Simulation summary

## Mo3WO12 (Cm), +2.4% biaxial strain in the (001) plane, other dimensions held
DFT (PBEsol) results
low-frequency dielectric constant: 14

## ordered Sr$_{0.5}$Ba$_{0.5}$Br (R$\bar{3}$m)
MACE-MPA-0 (machine-learned potential) results
remark: doubtful: it relaxed to a cell whose proportions differ from the given one's by over 8%; without LO-TO splitting
ω$_{max}$(Γ): 96 cm⁻¹

## Mg$_{2}$Sc$_{2}$MoWO$_{8}$ (C2/m), at a pressure of 5 GPa
hybrid DFT (HSE06) results
remark: not the ground state
frequency of the lowest Γ-point optical mode (negative values denote imaginary frequencies): -236.1 cm⁻¹

## L10 VRh
HISS+SOC results
frequency of the lowest Γ-point optical mode (negative values denote imaginary frequencies): 190.9 cm⁻¹

## NiPdIn$_{4}$ (P4/mmm)
DFT (PBEsol) results
remark: without LO-TO splitting
ω$_{max}$(Γ): 187 cm⁻¹

## 2H-WS$_{2}$
rev-vdW-DF2 results
frequency of the lowest Γ-point optical mode (negative values denote imaginary frequencies): 26.01 cm⁻¹
orientation-averaged phonon thermal conductivity at 300 K: 121.0 W/m·K
basal-plane (⊥ c) lattice thermal conductivity at T = 300 K: 179.8 W/m·K
κ$_{L}$ along the c axis at 300 K: 3.309 W/m·K
directionally averaged lattice thermal conductivity at 300 K without isotope scattering: 166.4 W/m·K
lab value: thermal conductivity 53 W/(m K) (bilayer), thermal conductivity 124 W/(m K) (in the basal plane, 295 K), thermal conductivity 1.7 W/(m K) (along c, 295 K)

## Cs$_{2}$AuBr (Fm$\bar{3}$m)
PET-MAD-S 1.6 (machine-learned potential) results
bulk modulus K: 14 GPa

## Mo3Rh (Pm-3n)
AM05 results
N(E) within ~0.2 eV of E$_{F}$: 1.305 states/eV per atom

## delta-WN, -1% equibiaxial strain in (10$\bar{1}$0)
DFT (r2SCAN) results
lattice parameter c: 2.865 Å
ρ: 16.35 g/cm^3
average distance from each atom to its closest neighbor: 2.176 Å
minimum first-shell distance around W: 2.176 Å
longest W–neighbour distance in the first coordination sphere: 2.187 Å
strain component in the direction normal to (10$\bar{1}$0): 0.696 %
lab value: unstrained WN (hexagonal, P-6m2): density 15940 kg/m³; unstrained WN (simple hexagonal, P-6m2): a = 2.893, c = 2.826 Å (298 K)

## MoO3-II (P21/m), +1.5% uniaxial strain along [001]
HISS+SOC results
calculated smallest direct gap: 4.913 eV
lab value: MoO3 (orthorhombic alpha-MoO3, Pnma): smallest direct gap 3.2 eV (nanostructure, diffuse reflectance spectroscopy)

## CdHOBr (P63mc), +4.5% biaxial strain in the (0001) plane
r2SCAN+D3(BJ) results
calculated E$_{gap}$: 2.3 eV

## ZnGa$_{4}$P$_{4}$S (R3m), +1% equibiaxial strain in (11$\bar{2}$0)
DFT (r2SCAN) results
low-frequency dielectric constant: 11

## ordered Sn$_{0.2}$Si$_{0.4}$Ge$_{0.4}$ (Cm)
DFT-LDA results
remark: doubtful: it includes the strain energy of another functional's geometry
ΔE$_{f}$: 0.1 eV/atom

## CsLi2Sb (Pmmn)
mTASK results
remark: doubtful
hole eff. mass (directional harmonic avg.): 0.511 m_0

## KRbNa$_{2}$S$_{2}$ (P4mm)
AM05 results
calculated smallest direct gap: 2.475 eV

## SrZnO2 (R-3m), -1.2% biaxial strain in the (0001) plane
LC-ωPBE results
calculated smallest direct gap: 9.922 eV
lab value: SrZnO2 (Pnma): band gap 3.95 eV (nanostructure, optical absorption edge)